SiSSe (Cc) by mBEEF → atomic volume 25.3 Å³ per atom
Al2InN3 (P3m1), -2% [0001] uniaxial strain by WC → atomic volume 12.0 Å³ per atom
In7P2As2Sb3 (R3m), +2.4% uniaxial strain along [0001] by PET-OMat-S (machine-learned potential) → atomic volume 32.0 Å³ per atom
NbTa3W2Zn2 (I4mm) by r2SCAN meta-GGA → atomic volume 16.4 Å³ per atom
CdLaMg4 (P4/mmm) by HISS → atomic volume 25.1 Å³ per atom
Ga2HgLaPd (I-4m2) by SevenNet-l3i5 (machine-learned potential) → atomic volume 21.3 Å³ per atom
B2Co3Sc (P6/mmm) by r2SCAN meta-GGA → atomic volume 10.0 Å³ per atom [expt.: volume 10.27 Å³/atom (diffraction)]
BaMgOPo (P63mc), +2% biaxial strain in the (0001) plane by HISS+SOC → atomic volume 29.1 Å³ per atom
zirconium monotelluride (ZrTe) (P-6m2) by DFT-LDA → atomic volume 22.9 Å³ per atom [expt.: volume 23.63 Å³/atom (diffraction)]
alpha-VIr (Cmmm) by HSE06 hybrid DFT → atomic volume 13.4 Å³ per atom [expt.: volume 13.67 Å³/atom (diffraction)]
iron(III) tantalate (FeTaO4) (I-4m2), under biaxial strain of -1.2% in the (001) plane by r²SCAN+rVV10 → atomic volume 12.1 Å³ per atom
3R-molybdenum diselenide, +1.5% [1-100] uniaxial strain by r²SCAN+D3(BJ) → atomic volume 20.6 Å³ per atom
Ge2SiSn (P3m1), under biaxial strain of +3% in the (0001) plane by GGA-PBEsol → atomic volume 26.0 Å³ per atom
La2MgO6Zr (R-3) by r2SCAN meta-GGA → atomic volume 13.2 Å³ per atom
HfOSn (P3m1) by vdW-DF3-opt2 → atomic volume 20.5 Å³ per atom
Ge2SSe3 (C2/m) by rVV10 → atomic volume 23.0 Å³ per atom
NiPb2Pt (P-3m1) by r²SCAN-L → atomic volume 21.0 Å³ per atom
Al3Co4W (I4/mmm) by r2SCAN meta-GGA → atomic volume 12.0 Å³ per atom
GaHf2In (P4/mmm) by GGA-PBEsol → atomic volume 19.2 Å³ per atom
AlGaSSe (P3m1) by PET-OMAD-S+D3(BJ) (machine-learned potential) → atomic volume 21.5 Å³ per atom
B2 RuV (Pm-3m), under biaxial strain of +3% in the (110) plane by rev-vdW-DF2 → atomic volume 13.7 Å³ per atom [expt.: unstrained RuV (Pm-3m): volume 13.50 Å³/atom (diffraction)]
In2Ga3N5 (R3m) by GFN1-xTB (tight binding) → atomic volume 14.5 Å³ per atom
LaAl2Sb (P4/mmm) by GGA-PBEsol → atomic volume 23.2 Å³ per atom
InMgPdSc (F-43m) by rSCAN → atomic volume 19.1 Å³ per atom
Ag2Ga3LiO6 (C2/m) by GGA-PBEsol → atomic volume 11.6 Å³ per atom
Ag2NaRbSe2 (P-3m1) by PBEsol+D3(BJ) → atomic volume 23.0 Å³ per atom
F6HgPt (R-3) by PET-OMat-S+D3(BJ) (machine-learned potential) → atomic volume 14.5 Å³ per atom
Ba2BiO6Os (R-3), at 6 gigapascals by mBEEF (remark: not the ground state) → atomic volume 14.8 Å³ per atom
Cu2InSn4 (R-3m) by r²SCAN+SOC → atomic volume 22.9 Å³ per atom
Ag2HgGeTe4 (I-4), +0.75% biaxial strain in the (001) plane by SG4 → atomic volume 31.3 Å³ per atom
In3Se4V (I-43m) by PET-OMat-S (machine-learned potential) → atomic volume 29.2 Å³ per atom
CuGeRh2 (Fm-3m) by DFT-LDA → atomic volume 12.6 Å³ per atom